| crystal | space group | method | computed band gap [eV] | measured |
|---|---|---|---|---|
| NaTaO3 (sodium tantalum oxide) | R3c | HSE | 3.92 | NaTaO3 (perovskite, Pnma): band gap 4.0 eV (powder, diffuse reflectance) |